Simulation summary

* In2GaTeSe2 in P3m1, +0.8% uniaxial strain along [11-20]: r2SCAN+D3(BJ) lowest optical phonon at the zone centre (negative if imaginary) 13.41 cm⁻¹
* monoclinic Pb4Se2STe in Cm, #8, +2% uniaxial strain along [001]: PBEsol lowest optical phonon at the zone centre (negative if imaginary) 28.37 cm⁻¹
* tetragonal ordered Ta2Mo0.5W2.5 in P4/mmm, #123: PET-OMAD-S (machine-learned potential) lowest optical phonon at the zone centre (negative if imaginary) 42.33 cm⁻¹
* n = 2 Ruddlesden–Popper Ba3Hf2S7: PET-OMat-S (machine-learned potential) lowest optical phonon at the zone centre (negative if imaginary) 30.62 cm⁻¹
* monoclinic Al4N3P in Cm, #8: PBEsol lowest optical phonon at the zone centre (negative if imaginary) 140.6 cm⁻¹
* rhombohedral WS2, +4.5% shear strain between [1-100] and [11-20]: PET-OMAD-S+D3(BJ) (machine-learned potential) lowest optical phonon at the zone centre (negative if imaginary) 290.1 cm⁻¹, mean lattice thermal conductivity at 300 K 114.9 W/(m K), lattice thermal conductivity across the c axis at 300 K 169.2 W/(m K), lattice thermal conductivity along the c axis at 300 K 6.253 W/(m K), mean lattice thermal conductivity at 300 K with a single isotope of each element 144.9 W/(m K) [measured: unstrained WS2 (P63/mmc): thermal conductivity 53 W/(m K) (bilayer), thermal conductivity 124 W/(m K) (in the basal plane, 295 K), thermal conductivity 2.9 W/(m K) (along c, 295 K, frequency-domain thermoreflectance)]
* ZnIr2Sn2 in P-3m1, on the lattice of MgIr2Sn2: HSE06 lowest optical phonon at the zone centre (negative if imaginary) 65.27 cm⁻¹
* monoclinic cesium titanium oxide Cs2Ti2O5 in C2/m, #12: r²SCAN lowest optical phonon at the zone centre (negative if imaginary) 48.18 cm⁻¹, mean electronic relative permittivity 3.586, long-wavelength refractive index (mean over directions) 1.894
* K3ZnF6 in P-1, +3% biaxial strain in the (001) plane: PBEsol lowest optical phonon at the zone centre (negative if imaginary) 30.82 cm⁻¹
* orthorhombic barium cadmium sulfide Ba2CdS3 in Immm, #71: MACE-MPA-0 (machine-learned potential) lowest optical phonon at the zone centre (negative if imaginary) -96.50 cm⁻¹
* tetragonal BaYIn2 intermetallic in P4/mmm, #123: HSE06 lowest optical phonon at the zone centre (negative if imaginary) 68.95 cm⁻¹
* monoclinic lutetium tantalum sulfide LuTaS4 in C2/c, #15, +0.5% uniaxial strain along [001]: PBEsol lowest optical phonon at the zone centre (negative if imaginary) 69.62 cm⁻¹
* monoclinic As2Te2Se in P2_1/m, #11: PBEsol lowest optical phonon at the zone centre (negative if imaginary) 27.04 cm⁻¹
* orthorhombic ordered In0.2Al0.8N in Imm2, #44, -2% biaxial strain in the (001) plane: r²SCAN lowest optical phonon at the zone centre (negative if imaginary) 118.0 cm⁻¹, mean lattice thermal conductivity at 300 K 91.64 W/(m K), mean lattice thermal conductivity at 300 K with a single isotope of each element 92.01 W/(m K)
* rhombohedral Pb3MgSe2Te2 in R3m, #160, +2% biaxial strain in the (10-10) plane: PBEsol lowest optical phonon at the zone centre (negative if imaginary) 35.20 cm⁻¹
* orthorhombic Cs2H2FCl3 in Fmm2, #42, +1.2% uniaxial strain along [100]: r²SCAN lowest optical phonon at the zone centre (negative if imaginary) 14.89 cm⁻¹, mean electronic relative permittivity 2.289, long-wavelength refractive index (mean over directions) 1.513
* tetragonal zirconium vanadium silicide ZrVSi in P4/nmm, #129: PBEsol lowest optical phonon at the zone centre (negative if imaginary) 148.5 cm⁻¹
* hexagonal CuCN in P6mm, #183: optB88-vdW (remark: doubtful: it relaxed to a cell whose proportions differ from the given one's by over 8%) lowest optical phonon at the zone centre (negative if imaginary) 199.6 cm⁻¹
* YGa in Cmcm: HSE06 lowest optical phonon at the zone centre (negative if imaginary) 97.92 cm⁻¹
* Pb3Sn2SeTe4 in I4mm, at 6 GPa: PBEsol lowest optical phonon at the zone centre (negative if imaginary) 18.05 cm⁻¹
* tetragonal B5N2P2As in I-4m2, #119, at 2.5 GPa: PBEsol lowest optical phonon at the zone centre (negative if imaginary) 169.0 cm⁻¹
* SrCaS4 in P2/c: r²SCAN lowest optical phonon at the zone centre (negative if imaginary) 56.88 cm⁻¹
* Au4SnSb in C2/m: PET-OMAD-S (machine-learned potential) lowest optical phonon at the zone centre (negative if imaginary) 27.64 cm⁻¹
* monoclinic Ga3P2Sb in Cm, #8: PET-OMAD-S (machine-learned potential) lowest optical phonon at the zone centre (negative if imaginary) 48.22 cm⁻¹